Simulation summary

Stillinger-Weber (force field) gives zinc blende CdTe a volume of 34.4 Å³/atom. In experiments on it, the volume is 34.01 Å³/atom (diffraction). PET-MAD-S 1.6 (machine-learned potential) gives ThSc (P4/mmm) an incompressibility of 49 GPa. BLYP gives a (001)-oriented film of FeCoNi (about 12 Å thick (on the ordered crystal's own axes)) a theoretical electronic band gap of 0.00 eV. revPBE predicts that Al substituting for Cd in Cd4SnSiO8 (F-43m) (12.5% Al) has a theoretical largest spacing between adjacent energy levels near the Fermi level of 0.373 eV and a theoretical E_gap (HOMO-LUMO) of 0.000 eV. GGA-PBE gives the (010) surface plane of monoclinic Hf4ZnSn (C2/m) (5.4 Å film) a work function of 3.59 eV. r²SCAN+rVV10 predicts that the (100) surface plane of tetragonal TiVO4 (P-42_1m) (9.1 Å film) has an EA of 5.47 eV. DFT-LDA predicts that rhombohedral BiSbTe3 (R3m) has a theoretical E_gap (HOMO-LUMO) of 0.067 eV. PBE0@PBE gives an isolated sheet of monoclinic Zr3S4Se2 (C2/m) (2 layers) a theoretical electronic band gap of 2.16 eV.